First-principles data

vacancy-ordered double perovskite rubidium hexabromoplatinate(IV) by HSE06 -> calculated smallest valence-to-conduction band separation at the same k-point 2.11 eV, calculated electronic band gap E$_{g}$ with SOC included 2.03 eV, calculated SOC-corrected minimum direct gap 2.14 eV
CsW3Br3Cl4 (P-31c) by HSE06 -> calculated smallest valence-to-conduction band separation at the same k-point 4.21 eV, calculated electronic band gap E$_{g}$ with SOC included 4.06 eV
Ga2AlSb3 (I-4m2) by HSE06 -> calculated smallest valence-to-conduction band separation at the same k-point 1.18 eV, calculated electronic band gap E$_{g}$ with SOC included 0.95 eV, calculated SOC-corrected minimum direct gap 0.95 eV
Ag$_{3}$Se$_{2}$TaTe$_{2}$ (Cmm2) by HSE06 -> calculated smallest valence-to-conduction band separation at the same k-point 2.49 eV, calculated electronic band gap E$_{g}$ with SOC included 1.88 eV, calculated SOC-corrected minimum direct gap 2.42 eV
C$_{10}$H$_{8}$CdCl$_{2}$I$_{2}$N$_{2}$ (P2$_{1}$/c) by r2SCAN+rVV10 -> calculated smallest valence-to-conduction band separation at the same k-point 3.01 eV, calculated electronic band gap E$_{g}$ with SOC included 2.71 eV
CaLaMnO$_{6}$Sn (P1) by HSE06 -> calculated smallest valence-to-conduction band separation at the same k-point 2.49 eV, calculated electronic band gap E$_{g}$ with SOC included 2.39 eV
FeZrCl6 (C2/c) by HSE06 -> calculated smallest valence-to-conduction band separation at the same k-point 3.29 eV
Ca$_{6}$O$_{8}$Ti (Fm$\bar{3}$m) by GW (G0W0 from r2SCAN) -> calculated smallest valence-to-conduction band separation at the same k-point 6.07 eV, Z$_{VBM}$ 0.76, Z$_{CBM}$ 0.77
CsAgC2 (P42/mmc) by HSE06 -> calculated smallest valence-to-conduction band separation at the same k-point 3.46 eV, calculated electronic band gap E$_{g}$ with SOC included 3.44 eV
CoGaMo (F$\bar{4}$3m) by HSE06 -> calculated smallest valence-to-conduction band separation at the same k-point 0.30 eV, calculated electronic band gap E$_{g}$ with SOC included 0.24 eV, calculated SOC-corrected minimum direct gap 0.24 eV
K$_{2}$Np$_{3}$O$_{12}$Pt (R$\bar{3}$m) by HSE06 -> calculated smallest valence-to-conduction band separation at the same k-point 2.58 eV
UMoO6 (P21/c) by HSE06 -> calculated smallest valence-to-conduction band separation at the same k-point 4.24 eV, calculated electronic band gap E$_{g}$ with SOC included 3.97 eV, calculated SOC-corrected minimum direct gap 4.00 eV
CrNaP$_{2}$S$_{7}$ (C2) by HSE06 -> calculated smallest valence-to-conduction band separation at the same k-point 3.05 eV
O$_{2}$RbTl (R$\bar{3}$m) by HSE06 -> calculated smallest valence-to-conduction band separation at the same k-point 2.16 eV, calculated electronic band gap E$_{g}$ with SOC included 2.02 eV, calculated SOC-corrected minimum direct gap 2.12 eV
Ca2YbSbO6 (Pc) by HSE06 -> calculated smallest valence-to-conduction band separation at the same k-point 4.61 eV
Ge$_{2}$O$_{7}$Pr$_{2}$ (P1) by r2SCAN (remark: 4f levels left out) -> calculated smallest valence-to-conduction band separation at the same k-point 4.47 eV
AgAl$_{4}$InSe$_{8}$ (C2) by HSE06 -> calculated smallest valence-to-conduction band separation at the same k-point 1.77 eV, calculated electronic band gap E$_{g}$ with SOC included 1.73 eV
Ba3Hf2TiO9 (P-3m1) by r2SCAN -> calculated smallest valence-to-conduction band separation at the same k-point 3.26 eV, calculated electronic band gap E$_{g}$ with SOC included 3.08 eV
C$_{3}$H$_{9}$B$_{3}$Cl$_{9}$N$_{3}$Si$_{3}$ (R3c) by r2SCAN+rVV10 -> calculated smallest valence-to-conduction band separation at the same k-point 5.46 eV
LaAlO$_{3}$ (lanthanum aluminium oxide) (P$\bar{1}$) by HSE06 -> calculated smallest valence-to-conduction band separation at the same k-point 6.04 eV, calculated electronic band gap E$_{g}$ with SOC included 6.00 eV; vs measured: LaAlO3 (amorphous): band gap = 5.6 eV; LaAlO3 (rhombohedral perovskite, R-3c): band gap = 5.5 eV (single crystal, 300 K, VUV optical absorption)
Li$_{2}$GeO$_{3}$ (lithium metagermanate) (Cmc2$_{1}$) by HSE06 -> calculated smallest valence-to-conduction band separation at the same k-point 5.73 eV, calculated electronic band gap E$_{g}$ with SOC included 5.67 eV; vs measured: optical gap = 6.0 eV
ZnO (zinc monoxide) (P6$_{3}$mc) by HSE06 -> calculated smallest valence-to-conduction band separation at the same k-point 2.43 eV, calculated electronic band gap E$_{g}$ with SOC included 2.41 eV; vs measured: ZnO (hexagonal): band gap = 3.3 eV (298 K, direct, approximate); ZnO (wurtzite, P63mc): band gap = 3.2 eV
CsCdI$_{3}$ (caesium cadmium triiodide) (C2/m) by r2SCAN+rVV10 -> calculated smallest valence-to-conduction band separation at the same k-point 3.17 eV, calculated electronic band gap E$_{g}$ with SOC included 2.92 eV
Cl$_{3}$HgLi (Cmc2$_{1}$) by r2SCAN+rVV10 -> calculated smallest valence-to-conduction band separation at the same k-point 2.41 eV, calculated electronic band gap E$_{g}$ with SOC included 2.38 eV
BaSe$_{4}$Sn$_{2}$Sr (P2/m) by HSE06 -> calculated smallest valence-to-conduction band separation at the same k-point 1.55 eV, calculated electronic band gap E$_{g}$ with SOC included 1.50 eV, calculated SOC-corrected minimum direct gap 1.50 eV
Ce3Si2S8Cl (C2/c) by HSE06 -> calculated smallest valence-to-conduction band separation at the same k-point 3.76 eV; vs measured: band gap = 2.77 eV (monoclinic)
Cs3K3CdCl8 (R-3m) by HSE06 -> calculated smallest valence-to-conduction band separation at the same k-point 5.41 eV, calculated electronic band gap E$_{g}$ with SOC included 5.36 eV
MgCrO$_{4}$ (magnesium chromate(VI)) (C2/m) by HSE06 -> calculated smallest valence-to-conduction band separation at the same k-point 3.78 eV, calculated electronic band gap E$_{g}$ with SOC included 3.78 eV
SbSe$_{2}$Tl (P2$_{1}$/m) by HSE06 -> calculated smallest valence-to-conduction band separation at the same k-point 1.01 eV, calculated electronic band gap E$_{g}$ with SOC included 0.87 eV, calculated SOC-corrected minimum direct gap 0.89 eV; vs measured: SbSe2Tl (monoclinic, P21): band gap = 0.82 eV (single crystal)
AlFr$_{2}$NaSb$_{2}$ (Ibam) by r2SCAN+rVV10 -> calculated smallest valence-to-conduction band separation at the same k-point 1.50 eV, calculated electronic band gap E$_{g}$ with SOC included 1.27 eV, calculated SOC-corrected minimum direct gap 1.37 eV
AuBa$_{6}$P$_{3}$ (P2$_{1}$/m) by HSE06 -> calculated smallest valence-to-conduction band separation at the same k-point 0.31 eV, calculated electronic band gap E$_{g}$ with SOC included 0.27 eV, calculated SOC-corrected minimum direct gap 0.36 eV
Ba$_{2}$AlTaO$_{6}$ (barium aluminum tantalate) (R$\bar{3}$m) by HSE06 -> calculated smallest valence-to-conduction band separation at the same k-point 4.88 eV, calculated electronic band gap E$_{g}$ with SOC included 4.85 eV, calculated SOC-corrected minimum direct gap 4.85 eV